Calculated properties

Q: What does vdW-DF-cx give for CaSrN (R-3m)?
A: The average volume per atom is 25.8 Å³ per atom.

Task: estimate the HSE06 hybrid DFT result for sodium orthoborate (Na₃BO₃) (P6₃/m).
Answer: computed band gap Eg 4.38 eV

Task: estimate the r2SCAN meta-GGA result for Ga₈In₉Cu₁₈TlO₃₆ (P-3m1).
Answer: computed band gap Eg 0.62 eV

Task: estimate the r2SCANh result for Sn₁₆Zn₁₅PdAs₈P₂₄ (P1).
Answer: computed band gap Eg 0.29 eV

Q: What does r2SCAN meta-GGA give for the (100) surface of B20 RhSi (P213)?
A: The E_surf is 1.52 J/m2.

Task: estimate the r2SCAN+rVV10 result for UO2(SO4) (C2/m).
Answer: average volume per atom 14.7 Å³ per atom
Experiment gives UO2(SO4) (P21/c) a volume of 15.08 Å³/atom (diffraction).

Q: What does r2SCAN+rVV10 give for antifluorite lithium telluride?
A: The average volume per atom is 22.7 Å³ per atom.
Measurements on it find a volume of 22.93 Å³/atom (diffraction).

Q: What does r2SCAN+rVV10 give for diamminecadmium chloride (Cd(NH₃)₂Cl₂) (C2/m)?
A: The average volume per atom is 11.8 Å³ per atom.

Q: What does r2SCAN+D4 give for Al₂YbGeTe₅ (R3m)?
A: The heat of formation is -0.66 eV/atom.

Q: What does HSE06+D3 give for ZnBeRb₂As₂ (Pccm)?
A: The computed band gap Eg is 0.94 eV.

Task: estimate the r2SCAN meta-GGA result for the (151) facet of PbAcGe (Cmcm).
Answer: E_surf 0.57 J/m2

Q: What does r2SCAN meta-GGA give for the (111) facet of cubic perovskite TaSrO₃ (Pm-3m)?
A: The WF is 2.80 eV.

Q: What does HSE06 hybrid DFT give for NiMgSiO₄ (Imma)?
A: The max. atomic moment is 1.71 Bohr magnetons, the magnetic polarization J is 0.00 T and the energy advantage of parallel spin alignment over the best alternative arrangement is -6 meV per magnetic atom.

Q: What does r2SCAN meta-GGA give for HfMnCu₆Sb₆F₄₂ (R-3)?
A: The heat of formation is -2.38 eV/atom.

Q: What does r2SCAN meta-GGA give for Ti2CN (R-3m)?
A: The net spin moment is 0.00 μ_B/atom.

Q: What does HSE06 hybrid DFT give for W₄V₈Hf₇PtO₄₈ (P1)?
A: The computed band gap Eg is 3.66 eV.